Computed values

According to r²SCAN+rVV10, BiAu3I6 (R-3, #148) has a mean atomic volume of 36.8 A^3/atom.
According to PBE, CaPtIn4 (Cmcm, #63) has a mean atomic volume of 24.4 A^3/atom.
At the r2SCAN level, Ca4Cu3ThO12 (Im-3, #204) shows a mean atomic volume of 13.0 A^3/atom.
At the PBE level, ThAuIn (P6_3mc, #186) shows a mean atomic volume of 25.6 A^3/atom.
According to PBE, Sr2BeAs2 (Ibam, #72) has a mean atomic volume of 25.3 A^3/atom.
At the HSE06 level, Na3BiO4 (P2/c) shows a mean atomic volume of 13.0 A^3/atom. As measured, it has a volume of 13.08 Å³/atom (diffraction).
According to r²SCAN+U, MgV4O5 (P3m1, #156) has a mean atomic volume of 9.9 A^3/atom.
At the PBE level, K2CuBi (Cmcm, #63) shows a mean atomic volume of 35.2 A^3/atom.